## InScSb$_2$Se$_2$Te$_4$ (space group Pm)
MACE-MPA-0 (machine-learned potential) results
remark: doubtful: it includes the strain energy of another functional's geometry
formation energy per atom: -0.54 eV atom⁻¹

## SrAg$_3$AlGa intermetallic (space group P6$_3$/mmc)
DFT-LDA results
remark: doubtful: it includes the strain energy of another functional's geometry
formation energy per atom: -0.26 eV atom⁻¹

## MoTi$_3$Si$_4$ (molybdenum titanium silicide) (space group Pmm2)
HSE06 hybrid DFT results
remark: doubtful: it includes the strain energy of another functional's geometry
formation energy per atom: -0.45 eV atom⁻¹

## Ca$_2$Al$_2$Se$_5$ (calcium aluminum selenide) (space group P$\bar{3}$m1)
PET-MAD-S 1.6+D3(BJ) (machine-learned potential) results
formation energy per atom: -1.55 eV atom⁻¹

## Ni4BC (space group P4/mmm)
r2SCAN meta-GGA results
formation energy per atom: 0.00 eV atom⁻¹

## Nb4CN (space group C2/m)
DFT (PBEsol) results
formation energy per atom: -0.77 eV atom⁻¹

## AgLi$_2$AsS$_4$ (space group I$\bar{4}$2m)
MACE-MPA-0 (machine-learned potential) results
formation energy per atom: -0.58 eV atom⁻¹

## FeIrRh3 (space group Cm)
HSE06 hybrid DFT results
remark: not the ground state
formation energy per atom: -0.17 eV atom⁻¹

## CTiV (space group P3m1), 1/1 superlattice
HSE06 hybrid DFT results
remark: doubtful: it includes the strain energy of another functional's geometry
formation energy per atom: -0.65 eV atom⁻¹

## Hf$_2$ZrSe$_6$ (hafnium zirconium selenide) (space group Cm)
DFT (PBEsol) results
formation energy per atom: -1.25 eV atom⁻¹

## Ca$_2$PdAu intermetallic (space group Amm2)
rSCAN results
formation energy per atom: -0.78 eV atom⁻¹

## Hf$_4$CO$_3$ (space group P4/mmm)
DFT (PBEsol) results
formation energy per atom: -1.94 eV atom⁻¹

## CuInS$_2$ (copper indium sulfide) (space group R3m)
PET-OMat-S (machine-learned potential) results
formation energy per atom: -0.44 eV atom⁻¹
measured: CuInS2 (I-42d): formation enthalpy = -222 kJ/mol (give or take 0.034, from 902 to 1,110 K, by Knudsen-cell mass spectrometry)

## NaAlTe$_2$ (sodium aluminum telluride) (space group R$\bar{3}$m)
DFT (PBEsol) results
formation energy per atom: -0.61 eV atom⁻¹

## RhLaBN (space group P4/nmm)
HSE06 hybrid DFT results
remark: doubtful: it includes the strain energy of another functional's geometry
formation energy per atom: -1.24 eV atom⁻¹

## Fe$_2$Pt$_3$Ni intermetallic (space group C2/m)
rVV10 results
remark: doubtful: it includes the strain energy of another functional's geometry
formation energy per atom: -0.12 eV atom⁻¹

## Sc$_2$MnNbO$_7$ (scandium manganese niobium oxide) (space group Cm)
r2SCAN meta-GGA results
formation energy per atom: -3.10 eV atom⁻¹

## ordered ZrCuGa$_{0.5}$Al$_{0.5}$ (space group P$\bar{6}$m2)
HSE06 hybrid DFT results
remark: doubtful: it includes the strain energy of another functional's geometry
formation energy per atom: -0.44 eV atom⁻¹

## Pt4Se7S (space group P3m1)
optB88-vdW results
remark: doubtful: it includes the strain energy of another functional's geometry
formation energy per atom: -0.38 eV atom⁻¹

## YTa$_2$Ge$_2$ (yttrium tantalum germanide) (space group I4/mmm)
DFT-LDA results
formation energy per atom: -0.58 eV atom⁻¹

## MoAl$_2$Cu intermetallic (space group P4/mmm)
DFT (PBEsol) results
formation energy per atom: -0.11 eV atom⁻¹

## Ti$_6$Zr$_3$CN$_2$ (space group C2/m)
PET-OMat-S (machine-learned potential) results
formation energy per atom: -0.83 eV atom⁻¹

## LaIrGaN (lanthanum iridium gallium nitride) (space group P4/nmm)
PET-OMAD-S (machine-learned potential) results
formation energy per atom: -0.80 eV atom⁻¹

## PtPdAl$_2$ intermetallic (space group Fm$\bar{3}$m)
DFT (PBEsol) results
formation energy per atom: -0.95 eV atom⁻¹

## ordered BeSiP$_{1.5}$Sb$_{0.5}$ (space group C2)
r2SCAN meta-GGA results
formation energy per atom: -0.28 eV atom⁻¹

## La2H2Te2SeS (space group Pm)
WC results
formation energy per atom: -1.04 eV atom⁻¹

## ZrNbV$_2$N$_4$ (zirconium niobium vanadium nitride) (space group Pmm2)
HSE06 hybrid DFT results
remark: doubtful: it includes the strain energy of another functional's geometry
formation energy per atom: -1.27 eV atom⁻¹

## CdHg2Zn3Te6 (space group Pmm2)
DFT (PBEsol) results
formation energy per atom: -0.30 eV atom⁻¹

## HfPd$_2$Cu intermetallic (space group P4/mmm)
BEEF-vdW results
formation energy per atom: -0.46 eV atom⁻¹

## SrNiCuSi (space group P63mc)
HSE06 hybrid DFT results
remark: doubtful: it includes the strain energy of another functional's geometry
formation energy per atom: -0.39 eV atom⁻¹

## NbPdS$_2$ (niobium palladium sulfide) (space group P$\bar{6}$m2)
DFT (PBEsol) results
formation energy per atom: -0.87 eV atom⁻¹

## Cs$_2$SN$_2$ (space group R$\bar{3}$m)
HSE06 hybrid DFT results
formation energy per atom: -0.60 eV atom⁻¹